Simulation summary

tetragonal KIrP (potassium iridium phosphide) (P4/nmm) | r²SCAN+rVV10 | computed bandgap 0.0 eV
orthorhombic cesium metaarsenite (Pbcm) | HSE06 | computed bandgap 5.1 eV
hexagonal PbAs2O6 (P63/mcm) | r2SCAN | computed bandgap 3.1 eV
rhombohedral potassium germanium iodide (R3c) | HSE06 | computed bandgap 1.8 eV
trirutile lithium hexafluorogermanate | HSE06 | computed bandgap 8.8 eV
trigonal SrCa2Sb2 (strontium calcium antimonide) (P-3m1) | HSE06 | computed bandgap 1.8 eV
3R-silver aluminate | DD-r²SCANH with spin-orbit coupling | computed bandgap 3.4 eV [measured: optical gap 3.6 eV (powder, diffuse reflectance)]
monoclinic Cu4AuSc5O10 (copper gold scandium oxide) (C2/m) | HSE06 | computed bandgap 3.5 eV
LiMgI3 (R-3) | r²SCAN+rVV10 | computed bandgap 4.1 eV
cubic thallium hexachlorostannate (Fm-3m) | HSE06 | computed bandgap 3.5 eV
beta-yttrium disilicate | r2SCAN | computed bandgap 5.5 eV
tetragonal dysprosium arsenate (I41/amd) | HSE06 (remark: 4f levels left out) | computed bandgap 6.1 eV
RaCuN (P4/mmm) | HSE06 | computed bandgap 0.0 eV
NaLuO2 (C2/m) | HSE06 | computed bandgap 5.7 eV
monoclinic K2VO2(PO4) (P21/c) | r2SCAN | computed bandgap 3.7 eV
rhombohedral BaPb(BO3)2 (R-3) | HSE06 | computed bandgap 3.6 eV
rutile magnesium fluoride (P42/mnm) | GW (G0W0 from r²SCAN) | computed bandgap 12.5 eV [measured: band gap 12.4 eV (reflectance)]
Be2AsI (I-42d) | HSE06+D3 | computed bandgap 2.4 eV
orthorhombic ZrAsS (Immm) | r2SCAN | computed bandgap 0.0 eV
monoclinic arsenic trioxide (Cc) | DD-r²SCANH with spin-orbit coupling | computed bandgap 6.0 eV [measured: As2O3 (monoclinic, P21/c): band gap 4.0 eV]
tetragonal GdOI (P4/nmm) | r²SCAN+rVV10 | computed bandgap 3.5 eV
Zn3AsI3 (Amm2), start: r²SCAN | GW (G0W0 from r²SCAN) | computed bandgap 2.6 eV
orthorhombic Pr4O4Se3 (Amm2) | HSE06 (remark: 4f levels left out) | computed bandgap 2.2 eV [measured: band gap 1.87 eV (diffuse reflectance)]
trigonal Rb3NaW2O8 (rubidium sodium tungsten oxide) (P-3m1) | DD-r²SCANH with spin-orbit coupling | computed bandgap 8.7 eV
BiIO6 (R3) | HSE06 | computed bandgap 2.3 eV
tetragonal Sm-Cu-Al compound SmCu4Al8 (I4/mmm) | BEEF-vdW (remark: 4f levels left out) | computed bandgap 0.0 eV
orthorhombic Sr3AlP3 (strontium aluminum phosphide) (Cmce), start: r²SCAN | GW (G0W0 from r²SCAN) | computed bandgap 2.2 eV
tetragonal BiHfF7 (bismuth hafnium fluoride) (P42nm) | r2SCAN | computed bandgap 6.3 eV
rhombohedral Sr2MnFeO6 (strontium manganese iron oxide) (R-3m) | r²SCAN+U | computed bandgap 0.0 eV
trigonal LaAgTe2 (lanthanum silver telluride) (P3m1) | an optimally tuned hybrid with spin-orbit coupling | computed bandgap 1.9 eV
rhombohedral ErLuCl6 (erbium lutetium chloride) (R-3) | r2SCAN (remark: 4f levels left out) | computed bandgap 5.3 eV
monoclinic Li5SiN3 (C2/m) | evGW0 | computed bandgap 4.4 eV